Simulation summary

* In4P2BiSb [Pmm2, no. 25]: PET-OMat-S (machine-learned potential) volume 32.1 Å³/atom
* intermetallic Ag12Al5Sn [P-62m, no. 189]: MACE-MPA-0 (machine-learned potential) energy of formation -0.05 eV/atom
* intermetallic WCoPt2 [I4/mmm, no. 139], FM: PBEsol energy of formation -0.20 eV/atom
* intermetallic Sr3Ir7Cu2 [R-3m, no. 166], under 2.5 GPa pressure: HSE12s calculated band gap 0.00 eV
* Ge2SiN4 [I-42d], +1% uniaxial strain along [001]: r2SCAN onset of strong absorption (10 per μm) 4.862 eV, reflectance at 589 nm 15.11 %, refractive index at 589 nm 2.272, extinction coefficient at 589 nm 0.000, refractive index at 193 nm 2.730, extinction coefficient at 193 nm 0.808
* Ge4SiC3 [R3m, no. 160]: HSE06 density of states within about 0.2 eV of the Fermi level 0.167 states/eV per atom
* nickel tungsten antimonide (NiWSb2) [P6_3/mmc, no. 194]: HSE06 volume 18.4 Å³/atom
* MnO [Cm], at 4 GPa: PET-OMat-S (machine-learned potential) (remark: doubtful) volume 13.8 Å³/atom; vs measured: MnO (Fm-3m) at ambient pressure: volume 10.97 Å³/atom (diffraction)
* intermetallic Y2HgAl [P4/mmm, no. 123]: HSE12 calculated band gap 0.00 eV
* intermetallic Au4Ag4Sn [I4/mmm, no. 139]: MACE-MPA-0 (machine-learned potential) elastic constant C44 27.23 GPa, Poisson's ratio (Hill average) 0.410, longitudinal speed of sound in a polycrystal 2.934 km/s, transverse speed of sound in a polycrystal 1.145 km/s, elastic Debye temperature 145.7 K
* intermetallic CoAg [R-3m, no. 166], ε_biax = +0.8% in the (0001) plane: EAM (force field) energy relative to the unstrained cell 1.497 meV/atom, mean in-plane stress, positive in tension 2.070 GPa
* InAl4As4Sb [R3m, no. 160], ε_biax = +1% in the (0001) plane: HSE06 volume 25.5 Å³/atom
* NiCu2Sn4 [R-3m], -4.5% biaxial strain in the (0001) plane: PBEsol volume 18.4 Å³/atom
* intermetallic FeCoPd4Ni10 [C2/m, no. 12]: HSE03 density of states within about 0.4 eV of the Fermi level 0.380 states/eV per atom, spin polarisation near the Fermi level -41.95 %, largest spin moment on one atom 3.394 μB
* intermetallic Ba3Mg2Cu2Bi4 [P-3m1, no. 164]: r2SCAN shear modulus (Hill average) 26.39 GPa, Young's modulus (Hill average) 64.78 GPa, elastic constant C11 80.07 GPa, elastic constant C12 25.78 GPa, elastic constant C13 21.01 GPa
* C14H12N2Se4 [P-1, no. 2]: rVV10 energy of formation 0.02 eV/atom
* indium gallium aluminum oxide (In2GaAlO4) [I-4, no. 82]: HSE06 calculated band gap 2.26 eV
* zirconium chromium boride (ZrCr2B4) [Immm, no. 71]: RPA@r2SCAN energy of formation -0.59 eV/atom
* intermetallic ScRuIn5 [P4/mmm, no. 123]: PET-OMat-S (machine-learned potential) elastic constant C44 31.88 GPa, Poisson's ratio (Hill average) 0.320, longitudinal speed of sound in a polycrystal 3.874 km/s, transverse speed of sound in a polycrystal 1.995 km/s, elastic Debye temperature 235.9 K
* manganese monogermanide (MnGe) [P2_13, no. 198], tetrahedral spin order: AM05 (remark: doubtful: it includes the strain energy of another functional's geometry) energy relative to the parallel start 40.67 meV per Mn atom
* intermetallic ScPt5 [P6/mmm, no. 191]: PET-OMat-S (machine-learned potential) (remark: without LO-TO splitting) top optical phonon 256 cm-1
* MnAgIn2Te4 [I-42m], +1.5% biaxial strain in the (001) plane: PBEsol volume 33.1 Å³/atom
* GeBiS [C2/m, no. 12]: SCAN+rVV10 (remark: doubtful: it includes the strain energy of another functional's geometry) energy of formation -0.14 eV/atom
* Sr3PbSn2O9 [P-3m1]: r2SCAN median energy of the optical transitions 8.218 eV
* hafnium zirconium vanadium telluride (HfZr2VTe8) [P2/m, no. 10]: r2SCAN+D3(BJ) net moment 0.12 μB/atom
* chalcopyrite silver aluminum telluride: HSE06 volume 30.8 Å³/atom; vs measured: volume 29.31 Å³/atom (diffraction)
* Sr2IrO4 [P2/m]: HSE06 energy of formation -1.87 eV/atom
* iron rhodium silicide (Fe3Rh4Si) [I4/mmm, no. 139]: PBEsol (remark: doubtful: it relaxed to a cell whose proportions differ from the given one's by over 8%) net moment 0.00 μB/atom
* half-Heusler NiMnSb [F-43m, no. 216], (001) in-plane biaxial strain of +2.25%, no out-of-plane cell relaxation: WC net moment 1.33 μB/atom; vs measured: unstrained NiMnSb (C1b, F-43m): saturation moment per atom 1.28 μB
* intermetallic Mn4Co5 [I4/mmm, no. 139]: GAM energy of formation -0.06 eV/atom
* BaSrHf2O6 [R3m], on the lattice of BaSrTi2O6: HSE06 calculated smallest direct gap 5.481 eV
* Ga2Al4As5P [P3m1, no. 156]: PBEsol calculated band gap 1.00 eV